First-principles data

MACE-MPA-0 (machine-learned potential) run on Mg4Pt2GaSi [P-6m2], point defect Ga_Mg⁰ (next to 3 Ga, 4 Mg and 4 Pt), 32-atom cell, μ_i = μ_i(pure element) finished: formation energy = 0.4 eV
evGW@r²SCAN run on ordered GeSe0.25Te0.5S0.25 [Cm] (remark: doubtful) finished: median energy of the optical transitions = 1.522 eV
r²SCAN+D3(BJ) run on double perovskite Ca2AlTaO6, point defect N_O (site 1 of 3), 1-in-24 replacement finished: computed widest gap near the Fermi level = 2.815 eV, computed gap between filled and empty levels = 1.167 eV
optPBE-vdW run on CuAgGa4As2Te4 [C222] finished: elastic Debye temperature = 216.4 K
DFT-PBEsol run on GdScSi [I4/mmm], (100) surface, 8.3 Å film finished: work function = 3.3 eV
HISS run on Li2PbMnCl6 [R-3] finished: hole mass (harmonic mean over directions) = 0.796 m_e, shear modulus (Hill average) = 13.13 GPa, Young's modulus (Hill average) = 34.38 GPa, elastic constant C11 = 48.41 GPa, elastic constant C12 = 18.17 GPa, elastic constant C13 = 21.38 GPa
DFT-PBEsol run on L10 PdCd finished: volume = 17 Å³ per atom [expt.: volume 16.64 Å³/atom (diffraction)]
DFT-PBEsol run on Ta2MoCo [P4/mmm] finished: bulk modulus = 243 GPa
DFT-r2SCAN run on Ga4AlN2As3 [R3m], neutral N vacancy (next to 4 Ga), 30-atom cell finished: density of states within about 0.4 eV of the Fermi level = 0.180 states/eV per atom
DFT-PBEsol run on TaTiMo2Al12 [Fmmm], point defect Ga_Al (next to 8 Al and 4 Mo), 1-in-24 replacement finished: density of states within about 0.4 eV of the Fermi level = 0.381 states/eV per atom
DFT (LDA) run on cobalt trichloride, point defect V_Co⁰ in a sheet, cell size N_atoms = 32 finished: net spin moment of the cell = 2.999 μB, largest spin moment on one atom = 0.467 μB
r²SCAN+rVV10 run on RuPt4NiGe4 [Amm2], neutral C interstitial, 30-atom cell, from the pure elements finished: formation energy = 1.7 eV